Calculated properties

A B-for-Si substitution (site 2 of 3) in TiSi3O8 in P3, trigonal (site fraction 1/9) was studied in r2SCAN+D3(BJ), where its calculated maximum gap around the Fermi energy equals 4.231 eV and its calculated energy separation between the highest filled and lowest empty states equals 0.000 eV.
Within PBEsol, CdZn3Se3Te in P3m1, trigonal is found to have a volume of 25.0 Å3/atom.
Within vdW-DF3-opt2, CdHgS2 in Pmc2_1, orthorhombic (remark: doubtful: the gap is so narrow that the bands may be crossed or inverted) is found to have a calculated direct band gap of 0.126 eV.
K2Ag2ZrTe4 in C222, orthorhombic was studied in SCAN+rVV10, where its volume equals 32.7 Å3/atom.
Within HSE06, Ti6W3Co2Ni in Cmmm, orthorhombic is found to have a calculated band-gap energy of 0.00 eV.
Within PBEsol, Y2In3 in Fdd2, orthorhombic is found to have an electronic density of states near the Fermi level (within about 0.4 eV) of 0.714 states/eV per atom.
Within RPA@r2SCAN, K2TaNbO6 in I4mm (remark: doubtful: it includes the strain energy of another functional's geometry) is found to have a formation energy of -2.79 eV atom⁻¹.
Within r2SCAN, Ge substituting for Al in V7Al in R-3m (1 in 4) is found to have an electronic density of states near the Fermi level (within about 0.4 eV) of 1.236 states/eV per atom.
A (001) film of Pd2Te (about 12 Å thick, with silver in place of the outermost palladium) was studied in SCAN+rVV10, where its vacuum work function equals 4.03 eV.
Ru substituting for Co in La6IrCo in R-3 (1 in 4) was studied in HSE06, where its electronic density of states near the Fermi level (within about 0.4 eV) equals 0.835 states/eV per atom.
MgRuIrGe(110) surface in F-43m, cubic (slab thickness = 6.4 Å) was studied in WC, where its electronic density of states near the Fermi level (within about 0.2 eV) equals 0.886 states/eV per atom.
In2BPAs2(010) surface in Imm2, orthorhombic (slab thickness = 7.8 Å) was studied in SevenNet-0 (machine-learned potential), where its specific surface energy equals 0.26 J m⁻².
A Ga-for-Ge substitution (site 12 of 13) in SnGe13 in P1, triclinic (site fraction 1/26) was studied in r2SCAN, where its electronic density of states near the Fermi level (within about 0.4 eV) equals 0.135 states/eV per atom.
Within PBEsol, Pb substituting for Zr in Y3Zr3TaN8 in R-3m (1 in 12) is found to have an electronic density of states near the Fermi level (within about 0.4 eV) of 0.182 states/eV per atom.
Within r2SCAN+D3(BJ), In3Ga2PAs4 in Cm is found to have a calculated maximum gap around the Fermi energy of 0.575 eV and a calculated energy separation between the highest filled and lowest empty states of 0.575 eV.
Within WC, MgCr2O4 in Cmcm (remark: not the ground state) is found to have a calculated maximum gap around the Fermi energy of 0.395 eV and a calculated energy separation between the highest filled and lowest empty states of 0.395 eV. Measurements on MgCr2O4 (Fd-3m) find a band gap of 2.98 eV (nanostructure).
Within HSEsol, NbNi2(001) surface in I4/mmm, tetragonal (slab thickness = 3.9 Å) (remark: doubtful: it includes the strain energy of another functional's geometry) is found to have a specific surface energy of 2.90 J m⁻².
Mg2Rh in I4/mmm, tetragonal was studied in TPSS, where its electronic density of states near the Fermi level (within about 0.4 eV) equals 0.341 states/eV per atom.
A sheet of Mo4Te5Se2S was studied in WC (remark: doubtful), where its CBM depth below vacuum equals 3.77 eV.
Within r2SCAN+D3(BJ), Cr2Te2BrI in Pmm2, orthorhombic is found to have a formation energy of -0.75 eV atom⁻¹.
Within HISS+SOC, a sheet of BiSF in Pnma, orthorhombic (layer number N = 1) is found to have an electron effective mass m* of 0.50 m_0.
Within MS1, the (11-20) surface of YCuS2 in P3m1 (3.9 Å film) is found to have a calculated direct band gap of 2.324 eV.
La4Ir2Rh in C2/m, monoclinic was studied in v2-sregTM, where its electronic density of states near the Fermi level (within about 0.2 eV) equals 0.620 states/eV per atom.
Within LDA, MgZnIn(11-20) surface in P-6m2, hexagonal (slab thickness = 11.6 Å) is found to have a calculated band-gap energy of 0.00 eV.
Within PBEsol, ZnGa2S2Se2 in P1 is found to have a formation energy of -0.68 eV atom⁻¹.
La4Se3S in Pm-3m, cubic was studied in PET-OMat-S (machine-learned potential), where its Hill shear modulus equals 25.53 GPa, its Hill Young's modulus EH equals 67.99 GPa, its highest Γ-point phonon frequency of the simulation cell equals 201.1 1/cm, its LaS–LaSe mixing energy (Fm-3m endmembers as reference) equals 14.27 meV per atom, its VRH Poisson's ratio equals 0.332 and its longitudinal wave velocity of the polycrystalline aggregate equals 4.051 km/s.
Within HSE06+D3(BJ), neutral H at an interstitial site in ZnTe in P-3m1, trigonal (calculated in a cell of 36 atoms) is found to have a calculated maximum gap around the Fermi energy of 1.698 eV and a calculated energy separation between the highest filled and lowest empty states of 0.000 eV. In experiments on undoped ZnTe (F-43m), the band gap is 2.39 eV (2 K).
PtAuBi2(11-20) surface in R-3m, rhombohedral (slab thickness = 4.0 Å) was studied in PET-OMAD-S (machine-learned potential), where its specific surface energy equals 0.65 J m⁻².
Within PET-OMat-S (machine-learned potential), a neutral Sb-site vacancy in BaSrAg2Sb2 in P-3m1, trigonal (24-atom host supercell, chemical potentials taken from the elemental phases) is found to have a defect formation energy of 2.64 eV.
A neutral Pt-site vacancy in Mo6PtGa in Pm-3, cubic (32-atom host supercell, chemical potentials taken from the elemental phases) was studied in r2SCAN, where its defect formation energy equals 4.23 eV.
Ca8ZnCd3Si4 in Pm-3m was studied in MS-PBEl (remark: doubtful: it includes the strain energy of another functional's geometry), where its formation energy equals -0.30 eV atom⁻¹.
BaCu3O4 in Pm-3n, cubic was studied in r2SCAN, where its length of lattice vector a equals 5.857 Å, its ρ equals 6.480 g/cc, its avg. NN distance rNN equals 2.129 Å and its mean interatomic distance between copper and its 4 nearest neighbouring atoms equals 2.071 Å.